Computed values

| Crystal | Space group | Case | Functional | Ionization potential (IP) [eV] | experiment |
|---|---|---|---|---|---|
| Na2Ti3O7 (sodium trititanate) | P2_1/m | (001) surface plane | r2SCAN meta-GGA | 5.4 | - |
| Be2GaVN4 | I-42m | (102) surface | r2SCAN meta-GGA | 4.8 | - |
| LaCu3SeS2(011) surface | Pnma | - | r²SCAN+rVV10 | 4.8 | - |
| SrSn2O3(010) surface | Pcca | - | r²SCAN+rVV10 | 5.7 | - |
| TlSc3O5(100) surface | Pnma | - | r2SCAN meta-GGA | 5.4 | - |
| Tl3Sc5O12(0001) surface | R-3 | - | r2SCAN meta-GGA | 6.3 | - |
| KTaWMoSe6(0001) surface | P-6 | - | r²SCAN+rVV10 | 1.9 | - |
| beta-lithium orthovanadate(010) surface | - | - | r2SCAN meta-GGA | 6.5 | - |
| BaSi2O5 | Cmce | (001) surface | r2SCAN meta-GGA | 7.8 | - |
| Mg2Ti3O8(110) surface | P4_332 | - | r2SCAN meta-GGA | 8.3 | - |
| pyroxene-type BiGaO3(010) surface | - | - | r2SCAN meta-GGA | 4.9 | - |
| Sr2GeVO6 | I4/mmm | (101) surface | r2SCAN meta-GGA | 3.9 | - |
| KCuTiSe2S(132) surface | Cmcm | - | r2SCAN meta-GGA | 4.9 | - |
| Ca7Mn16BeAs16(010) surface | Pm | - | r2SCAN meta-GGA | 4.0 | - |
| EuB2O4 | Pccn | (010) surface | r2SCAN meta-GGA | 1.6 | - |
| Zn3OH2(OH)2(010) surface | Imm2 | - | r2SCAN meta-GGA | 6.8 | - |
| Li2Ga2TiGeO8(110) surface | P222_1 | - | r2SCAN meta-GGA | 7.0 | - |
| Sr2As7I | P213 | (110) surface | r2SCAN meta-GGA | 4.8 | - |
| Bi2Sn2S5(100) surface | Pnma | - | r2SCAN meta-GGA | 5.4 | - |
| RbBa2AgHg2Se2S2F2(010) surface | C2/m | - | r2SCAN meta-GGA | 2.9 | - |
| jadeite (NaAlSi2O6) | C2/c | (110) surface | r2SCAN meta-GGA | 7.8 | - |
| NaLi2In4Rh5F30 | P-3 | (0001) surface | r2SCAN meta-GGA | 5.2 | - |
| ZnNiP2S6 | P2/m | (001) surface | r²SCAN+rVV10 | 6.3 | - |
| ThTiO4(100) surface | I4_1/amd | - | r2SCAN meta-GGA | 7.0 | - |
| ZnBe3Se4(102) surface | I-42m | - | r²SCAN+rVV10 | 6.2 | - |
| Gd3GeO5N | Cmc21 | (110) surface | r2SCAN meta-GGA | 4.7 | - |
| AlSb | F-43m | (110) surface | r²SCAN+rVV10 | 5.1 | ionisation energy 5.22 eV ((110) face) |
| cubic perovskite cesium magnesium fluoride(211) surface | - | - | r²SCAN+rVV10 | 7.6 | - |
| SrRh2O4 | Pnma | (100) surface | r2SCAN meta-GGA | 1.5 | - |
| SrAgSF(102) surface | P4/nmm | - | r²SCAN+rVV10 | 4.2 | - |
| PbTi2O6(10-1) surface | C2/m | - | r2SCAN meta-GGA | 7.3 | - |
| Rb2SrF4(110) surface | Pbam | - | r²SCAN+rVV10 | 6.0 | - |